[HSE06] Sn2S3Te, Va_Sn (q = 0) (next to 5 S and 1 Te) in a sheet, 36-atom cell (remark: doubtful): computed largest gap near EF = 0.872 eV
[PBEsol] MgC2 [P42/mnm, No. 136], Au_Mg, 25% Au: computed largest gap near EF = 1.140 eV, computed ε(lowest unoccupied) − ε(highest occupied) = 0.000 eV
[TASK] AlGa4BP6 [P3m1, No. 156]: computed largest gap near EF = 1.213 eV, computed ε(lowest unoccupied) − ε(highest occupied) = 1.213 eV
[SG4] Rb2Cu2HfTe4 [C222]: computed largest gap near EF = 1.326 eV, computed ε(lowest unoccupied) − ε(highest occupied) = 1.326 eV
[M11] ScInN2 [P-4m2], neutral In-on-Sc antisite, 32-atom cell: computed largest gap near EF = 7.377 eV, computed ε(lowest unoccupied) − ε(highest occupied) = 7.377 eV
[HSE06] Sc2GeSb2Te7 [P-3m1, No. 164]: computed largest gap near EF = 0.609 eV, computed ε(lowest unoccupied) − ε(highest occupied) = 0.609 eV
[r2SCAN50] Y6RuI10 [P-1], neutral Ar interstitial, 34-atom cell (remark: doubtful): computed largest gap near EF = 2.663 eV
[HLE16] ZnS [P3m1, No. 156]: computed largest gap near EF = 3.762 eV, computed ε(lowest unoccupied) − ε(highest occupied) = 3.762 eV; vs observed: ZnS (sphalerite, F-43m): band gap 3.6 eV (at Γ)
[revM11] Zn2HgS2Se [R3m, No. 160], P_S (next to 4 Zn), 1 in 8 (remark: doubtful): computed largest gap near EF = 2.371 eV, net spin magnetic moment per cell = 0.000 μ_B, largest atomic spin magnetic moment = 0.000 μ_B
[DD-RSH-CAM] β-TaBiO4, Y_Ta (site 1 of 2), 1 in 4: computed largest gap near EF = 2.469 eV, computed ε(lowest unoccupied) − ε(highest occupied) = 2.328 eV; vs observed: undoped TaBiO4 (P-1): band gap 2.77 eV (powder, UV-visible diffuse reflectance)
[MN15-L] Zn7CaO8 [P3m1, No. 156]: computed largest gap near EF = 1.232 eV, computed ε(lowest unoccupied) − ε(highest occupied) = 1.232 eV
[SCAN0] AlCuBr4 [P-42c, No. 112], Sn_Al, 1 in 4: computed largest gap near EF = 2.877 eV, computed ε(lowest unoccupied) − ε(highest occupied) = 0.000 eV; vs observed: undoped AlCuBr4 (P-42c): optical gap 4.39 eV (powder, diffuse reflectance onset)
[r2SCAN+D4] Bi2Sb4S2Te7 [P3m1, No. 156]: computed largest gap near EF = 0.276 eV, computed ε(lowest unoccupied) − ε(highest occupied) = 0.276 eV
[LDA] CdMgSTe [P3m1, No. 156]: computed largest gap near EF = 0.268 eV, computed ε(lowest unoccupied) − ε(highest occupied) = 0.268 eV
[DD-RSH-CAM] ZnMnCs2F6 [Fm-3m, No. 225]: computed largest gap near EF = 8.879 eV, computed ε(lowest unoccupied) − ε(highest occupied) = 8.879 eV, largest atomic spin magnetic moment = 4.599 μ_B
[HSE12s] AlGa5As2Sb4 [Cm, No. 8]: computed largest gap near EF = 0.550 eV, computed ε(lowest unoccupied) − ε(highest occupied) = 0.550 eV